Computed values

LiRhCo2C (space group P4/mmm) | DFT (PBEsol) | density of states within about 0.2 eV of the Fermi energy: 0.930 states/eV per atom | spin polarization near EF: -75.84 % | maximum site-projected spin moment: 0.912 Bohr magnetons | magneto-crystalline anisotropy energy per atom (positive values indicate an easy axis): -0.156 meV atom⁻¹ | magnetocrystalline anisotropy constant K (K > 0 for an easy axis): -2.309 MJ/m³ | orbital moment of the most magnetic element: 0.023 Bohr magnetons
ordered Al0.25Ga0.75As0.25Sb0.75 (space group P3m1) | DFT (r2SCAN) | density of states within about 0.2 eV of the Fermi energy: 0.025 states/eV per atom
WTlCl6 (space group F-43m) | DFT (r2SCAN) | density of states within about 0.2 eV of the Fermi energy: 1.107 states/eV per atom
TiRhAgAl (space group I-4m2), using the TiCoAgAl cell parameters | DFT (PBEsol) | density of states within about 0.2 eV of the Fermi energy: 0.806 states/eV per atom | mean magnitude of the group velocity on the Fermi surface: 2.642 10⁵ m/s
NiAs-type VS | DFT (r2SCAN) | density of states within about 0.2 eV of the Fermi energy: 0.764 states/eV per atom | mean magnitude of the group velocity on the Fermi surface: 3.554 10⁵ m/s
ScAgSi2 (space group P4/nmm) | OFR2 | density of states within about 0.2 eV of the Fermi energy: 0.452 states/eV per atom
Ag2F3 (space group P4/mmm) | AM05 | density of states within about 0.2 eV of the Fermi energy: 0.415 states/eV per atom
AsSb2Se4 (space group R-3m), using the AsSb2Te4 cell parameters | DFT (LDA) (remark: doubtful: a control may not isolate what it is meant to, or may not be quite as described) | density of states within about 0.2 eV of the Fermi energy: 0.343 states/eV per atom
YCr2Si2 (space group I4/mmm), (001)-plane biaxial strain: +2% | LDA (VWN) | density of states within about 0.2 eV of the Fermi energy: 0.489 states/eV per atom | maximum site-projected spin moment: 1.695 Bohr magnetons
ScRuCuSn (space group F-43m), using the ScCoCuSn cell parameters | DFT (PBEsol) | density of states within about 0.2 eV of the Fermi energy: 0.638 states/eV per atom | mean magnitude of the group velocity on the Fermi surface: 4.377 10⁵ m/s | polycrystalline shear modulus in the Voigt-Reuss-Hill approximation: 48.50 GPa | VRH Young's modulus: 134.5 GPa | elastic stiffness coefficient c11: 223.5 GPa | elastic stiffness coefficient c12: 183.2 GPa
Ti3SiB (space group Cmcm) | DFT (PBEsol) (remark: doubtful: it relaxed to a cell whose proportions differ from the given one's by over 8%) | density of states within about 0.2 eV of the Fermi energy: 0.677 states/eV per atom
LuCrRh6 (space group P4/mmm) | MS0 | density of states within about 0.2 eV of the Fermi energy: 0.610 states/eV per atom
Fe2Pd3Pt2Ni (space group Amm2), -4.5% uniaxial strain along [010] | DFT (PBEsol) | density of states within about 0.2 eV of the Fermi energy: 1.013 states/eV per atom | spin polarization near EF: -35.27 % | maximum site-projected spin moment: 2.879 Bohr magnetons | σ_uniaxial (tensile > 0): -15.64 GPa
Nb5Mo (space group P4/mmm), shear strain of +3.6% between the [001] and [110] directions | DFT (PBEsol) | density of states within about 0.2 eV of the Fermi energy: 1.151 states/eV per atom | E_strained − E_unstrained: 2.607 meV atom⁻¹ | shearing stress (τ): 1.289 GPa
Hf2PdSb3 (space group P-4m2) | DFT (PBEsol) | density of states within about 0.2 eV of the Fermi energy: 0.527 states/eV per atom | polycrystalline shear modulus in the Voigt-Reuss-Hill approximation: 40.82 GPa | VRH Young's modulus: 109.6 GPa | elastic stiffness coefficient c11: 153.7 GPa | elastic stiffness coefficient c12: 111.1 GPa | elastic stiffness coefficient c13: 83.01 GPa
Ni3Sn4 (space group C2/m) | DFT (r2SCAN) (remark: doubtful: the average over energy may be far from the value at the Fermi level itself, and can even change the other way) | density of states within about 0.2 eV of the Fermi energy: 0.387 states/eV per atom
RhNiCu3Al5 (space group P4mm), (100)-plane biaxial strain: +2% | DFT (r2SCAN) | density of states within about 0.2 eV of the Fermi energy: 0.290 states/eV per atom | E_strained − E_unstrained: 3.849 meV atom⁻¹ | avg. in-plane stress (+ = tension): 2.317 GPa
Ir2InB (space group Cmcm) | DFT (PBEsol) | density of states within about 0.2 eV of the Fermi energy: 0.299 states/eV per atom
Lu3IrO (space group R-3c) | BLYP | density of states within about 0.2 eV of the Fermi energy: 0.845 states/eV per atom
AgNi3Al4 (space group P4/mmm) | AM05 | density of states within about 0.2 eV of the Fermi energy: 0.336 states/eV per atom
Y2FeC (space group Immm), +1% (001) biaxial strain, out-of-plane dimension fixed | DFT (r2SCAN) | density of states within about 0.2 eV of the Fermi energy: 0.472 states/eV per atom | mean magnitude of the group velocity on the Fermi surface: 3.349 10⁵ m/s | spin polarization near EF: -11.75 % | maximum site-projected spin moment: 1.883 Bohr magnetons
Al4BN4P (space group R3m) | hybrid DFT (HSE06) | density of states within about 0.2 eV of the Fermi energy: 0.100 states/eV per atom
Cu4Si (space group I4/m), ε_[110] = +0.5%, uniaxial | OFR2 | density of states within about 0.2 eV of the Fermi energy: 0.257 states/eV per atom
gamma′-Co4N, (001)-plane biaxial strain: +2.25% | PBEsol+SOC | density of states within about 0.2 eV of the Fermi energy: 1.367 states/eV per atom | maximum site-projected spin moment: 1.921 Bohr magnetons | largest magnitude of the atomic orbital moment μL: 0.151 Bohr magnetons; vs observed: Co4N (Pm-3m): ordered moment 1.75 μB (film, for Co, 17 K, polarised neutron reflectivity at 0.5 T)
AuAgBr5 (space group C2/m), (100)-plane biaxial strain: +0.8% | vdW-DF-cx | density of states within about 0.2 eV of the Fermi energy: 0.507 states/eV per atom
Ni7Si (space group Fm-3m) | SOGGA | density of states within about 0.2 eV of the Fermi energy: 1.296 states/eV per atom | spin polarization near EF: -60.02 % | maximum site-projected spin moment: 0.517 Bohr magnetons
CaCuZnGe2 (space group I-4m2) | hybrid DFT (HSE06) | density of states within about 0.2 eV of the Fermi energy: 0.158 states/eV per atom | polycrystalline shear modulus in the Voigt-Reuss-Hill approximation: 47.85 GPa | VRH Young's modulus: 117.9 GPa | elastic stiffness coefficient c11: 140.0 GPa | elastic stiffness coefficient c12: 27.23 GPa | elastic stiffness coefficient c13: 44.69 GPa
Zr2HfPdSi4 (space group Pm), ε_[100] = +1.2%, uniaxial | DFT (PBEsol) | density of states within about 0.2 eV of the Fermi energy: 0.536 states/eV per atom | E_strained − E_unstrained: 1.373 meV atom⁻¹ | σ_uniaxial (tensile > 0): 1.936 GPa
LaCuNiGe2 (space group I-4m2) | PBEsol+SOC | density of states within about 0.2 eV of the Fermi energy: 0.450 states/eV per atom
Mn4AuC2As (space group P-6m2) | HISS (remark: doubtful) | density of states within about 0.2 eV of the Fermi energy: 0.322 states/eV per atom
YGaSiGe (space group P4/mmm) | rMGGAC | density of states within about 0.2 eV of the Fermi energy: 0.379 states/eV per atom
cubic Laves phase ZrCo2 | mBEEF | density of states within about 0.2 eV of the Fermi energy: 1.206 states/eV per atom